## KCr2H5 in Imm2
r2SCAN meta-GGA results
largest atom-resolved magnetic moment: 2.44 μ_B
saturation magnetization: 0.06 T
magnitude of the spin polarization at the Fermi level: 14 %
FM stabilisation energy against the most favourable competing order: -125.9 meV per magnetic atom

## Th2Ru3Ir3B4 in Cmmm
r2SCAN meta-GGA results
largest atom-resolved magnetic moment: 0.07 μ_B
saturation magnetization: 0.02 T
magnitude of the spin polarization at the Fermi level: 6 %

## Ti5Ga3 in I4/mcm
DFT (PBE) results
largest atom-resolved magnetic moment: 0.44 μ_B
saturation magnetization: 0.21 T
magnitude of the spin polarization at the Fermi level: 31 %
FM stabilisation energy against the most favourable competing order: 3 meV per magnetic atom

## KNi2O4 in R-3m
r2SCAN+rVV10 results
remark: the magnetic order is undecided
largest atom-resolved magnetic moment: 1.60 μ_B
saturation magnetization: 0.00 T
magnitude of the spin polarization at the Fermi level: 0.0 %
FM stabilisation energy against the most favourable competing order: -4 meV per magnetic atom

## GdSi in Pnma
r2SCAN meta-GGA results
remark: the magnetic order is undecided
largest atom-resolved magnetic moment: 7.20 μ_B
saturation magnetization: 0.00 T
magnitude of the spin polarization at the Fermi level: 0.0 %
FM stabilisation energy against the most favourable competing order: -2 meV per magnetic atom
measured: saturation moment per atom 3.65 μB (single crystal, in a saturating field, 4.2 K, pulsed-field magnetization up to 40 T)

## RbCoSn3 in P63/mmc
r2SCAN+rVV10 results
remark: the magnetic order is undecided
largest atom-resolved magnetic moment: 1.08 μ_B
saturation magnetization: 0.00 T
magnitude of the spin polarization at the Fermi level: 0.0 %
FM stabilisation energy against the most favourable competing order: -1 meV per magnetic atom

## CoFeVO5 in C2/c
r2SCAN meta-GGA results
largest atom-resolved magnetic moment: 3.77 μ_B
saturation magnetization: 0.00 T
FM stabilisation energy against the most favourable competing order: -119 meV per magnetic atom

## Mn2GeSe4 in I-42m
r2SCAN meta-GGA results
largest atom-resolved magnetic moment: 4.22 μ_B
saturation magnetization: 0.00 T
FM stabilisation energy against the most favourable competing order: -87 meV per magnetic atom